| Compound | Symmetry | System | Functional | Result | observed |
|---|---|---|---|---|---|
| EuOs4Sb12 | Im-3 | neutral Os-on-Sb antisite, 34-atom cell | GGA-PBE | mean outward shift of the defect site's first shell of neighbours -0.254 Å; largest shift of a host atom 0.381 Å | - |
| As | Cmce | - | r2SCAN+D3(BJ) | volume 23.3 Å³/atom | volume 22.43 Å³/atom (diffraction) |
| FeSi-type SnRh(001) surface | - | t_film = 10.3 Å | GGA-PBE | density of states within about 0.2 eV of the Fermi level 0.520 states/eV per atom | - |
| Cd2HgS2Se | P3m1 | - | GGA-PBE | lattice constant a 4.272 Å; lattice constant c 10.48 Å; density 5.698 g/cm³; mean distance to the nearest neighbour 2.600 Å; shortest distance between two atoms 2.579 Å | - |